Calculated properties

GGA-PBEsol gives orthorhombic ZrMo3CN (Imm2) a mean atomic volume of 13 Å^3/atom. HISS gives hexagonal LaRh2Zn3 (P6/mmm) a mean atomic volume of 18 Å^3/atom. r²SCAN predicts that vacancy-ordered double perovskite Cs2PbCl6 has a mean atomic volume of 33 Å^3/atom. As measured, it has a volume of 31.57 Å³/atom (diffraction). HSE06 predicts that monoclinic Ag2BiAsO6 (C2) (+2.4% [100] uniaxial strain) has a mean atomic volume of 14 Å^3/atom. GGA-PBEsol predicts that cubic Zr8CN (Fm-3m) has a mean atomic volume of 19 Å^3/atom. HSE06+D3(BJ) predicts that trigonal Mo3HfS7Te (P3m1) has a mean atomic volume of 18 Å^3/atom. GGA-PBEsol predicts that corundum-type In2S3 has a mean atomic volume of 22 Å^3/atom. Experiment gives it a volume of 21.83 Å³/atom (diffraction). HISS gives Mg3Ti4Al (P4/mmm) a mean atomic volume of 18 Å^3/atom. PET-OMat-S (machine-learned potential) predicts that cubic TiMoNiAl (F-43m) has a mean atomic volume of 14 Å^3/atom. r²SCAN+SOC predicts that cubic CaCdAgIn (F-43m) has a mean atomic volume of 22 Å^3/atom. GGA-PBEsol gives TbZnSn2 (P4/nmm) a mean atomic volume of 22 Å^3/atom. HSE06 predicts that CsVBr6 (C2/m) has a mean atomic volume of 39 Å^3/atom.